According to DFT (PBE), molybdenum nickel boride(010) [No. 71] (4.5 Å film) has an electronic density of states near the Fermi level (within about 0.2 eV) of 0.313 states/eV per atom.
At the DFT (PBE) level, Ti<sub>3</sub>Pd<sub>5</sub>(110) [No. 123] (7.0 Å film) shows a specific surface energy of 1.5 J/m^2.
According to DFT (r2SCAN), a tin dopant on an aluminum site (Sn<sub>Al</sub>) in a sheet of aluminum monosulfide (1 in 18) (remark: doubtful) has a total spin moment per cell of 0.500 Bohr magnetons and a largest local spin magnetic moment μ<sub>spin</sub> of 0.030 Bohr magnetons.
According to PET-OMat-S (machine-learned potential), a sulfur dopant on a selenium site (S<sub>Se</sub>) (next to 2 Hf and 1 Sn) in HfSnSe<sub>4</sub> [No. 10] (1 in 16) (remark: doubtful: it includes the strain energy of another functional's geometry) has a ΔE<sub>sub</sub> of -0.3 eV.
According to DFT (PBE), the (11-20) surface of PdNi2 [P-3m1] (4.0 Å film) has an electronic density of states near the Fermi level (within about 0.2 eV) of 1.661 states/eV per atom, a spin polarisation in the vicinity of the Fermi level of -74.65 % and a largest local spin magnetic moment μ<sub>spin</sub> of 0.900 Bohr magnetons.
At the DFT-LDA level, an isolated sheet of tetragonal iron telluride [No. 129] (4 layers) shows a magnetization M of 1.0 μB per atom.
At the DFT (PBE) level, silicon carbide(10-10) [No. 194] (5.0 Å film) shows a calculated bandgap of 0.0 eV. In the lab, bulk SiC (phase not stated) shows a band gap of 3.25 eV.
According to HSE06@PBE, silica [No. 4] has a calculated direct band gap of 7.424 eV. In the lab, SiO2 (P42/mnm) shows an optical gap of 8.75 eV (single crystal, 290 K, optical absorption threshold).
According to DFT (PBEsol), Ag<sub>2</sub>CuSn(010) [No. 11] (4.5 Å film) has a calculated bandgap of 0.0 eV.
According to PBE+D3, monoclinic Bi₂Sb₂STeSe₄ [Pm, #6] (remark: doubtful: it includes the strain energy of another functional's geometry) has a ΔE<sub>f</sub> of -0.3 eV/atom.
At the BLYP level, YTiSi(100) [No. 129] (6.1 Å film) shows an electron work function of 2.6 eV.
According to DFT (PBE), the neutral nitrogen self-interstitial (N<sub>i</sub>) in HfZrCrN<sub>3</sub> [No. 156] (36-atom cell, from the pure elements) has a ΔE<sub>f</sub> of 2.9 eV.
According to PBEsol+U, HfZrTi<sub>2</sub>O<sub>8</sub> [No. 3] has a calculated bandgap of 2.9 eV.
At the DFT-LDA level, orthorhombic Mg₂Cd₂SSeTe₂ [Pmm2, #25] shows a directional harmonic mean hole mass ⟨1/m<sub>h</sub>*⟩⁻¹ of 0.269 m0, a G<sub>VRH</sub> of 15.24 GPa and a VRH Young's modulus of 41.28 GPa.
At the DFT (PBEsol) level, a neutral Sr vacancy in BaSrTi2O6 [R3m] (40-atom cell, from the pure elements) shows a ΔE<sub>f</sub> of 8.9 eV.
At the PET-OMat-S (machine-learned potential) level, Pt<sub>2</sub>GeSi [No. 6] shows a ΔE<sub>f</sub> of -0.6 eV/atom.